{"compound": "Co3Ga2", "space_group": "P4/mmm", "method": "HSE06", "remark": "doubtful: the cells may be in different spin or electronic states, so their differences needn't come from the stated change", "net spin moment [Bohr magnetons per atom]": 0.75}
{"compound": "Ni4PtFe2(010) surface", "space_group": "Cm", "system": "5.1 Å thick", "method": "r²SCAN", "net spin moment [Bohr magnetons per atom]": 1.42}
{"compound": "NiFe2W", "space_group": "I-4m2", "method": "SOGGA", "net spin moment [Bohr magnetons per atom]": 0.71}
{"compound": "Sn5GaFe10", "space_group": "Immm", "method": "r²SCAN", "net spin moment [Bohr magnetons per atom]": 1.48}
{"compound": "HoNa3Cl6(010) surface", "space_group": "P21/c", "system": "3.6 Å thick", "method": "GGA-PBEsol", "net spin moment [Bohr magnetons per atom]": 0.40}
{"compound": "Nb2MoCo", "space_group": "Fm-3m", "system": "(110) surface, 4.4 Å film", "method": "optPBE-vdW", "net spin moment [Bohr magnetons per atom]": 0.08}
{"compound": "Ni3Sn-type InNi3", "method": "WC", "net spin moment [Bohr magnetons per atom]": 0.11}
{"compound": "Zn2Au3Ti(110) surface", "space_group": "P4/mmm", "system": "4.3 Å thick", "method": "HSE06", "net spin moment [Bohr magnetons per atom]": 0.27}
{"compound": "Ru2Mn2ScLuSi4", "space_group": "C222", "method": "r²SCAN", "net spin moment [Bohr magnetons per atom]": 0.56}
{"compound": "EuSe2", "space_group": "Immm", "method": "PBEsol+SOC", "net spin moment [Bohr magnetons per atom]": 1.99, "experiment": "EuSe2 (tetragonal, I4/mcm): saturation moment per atom = 2.333 μB (single crystal, in a saturating field, 2 K, isothermal magnetisation)"}
{"compound": "CoNi2Cu", "space_group": "P4/mmm", "method": "PBEsol+SOC", "net spin moment [Bohr magnetons per atom]": 0.67}
{"compound": "L12 Fe3Ni", "space_group": "Pm-3m", "method": "LDA", "net spin moment [Bohr magnetons per atom]": 1.89}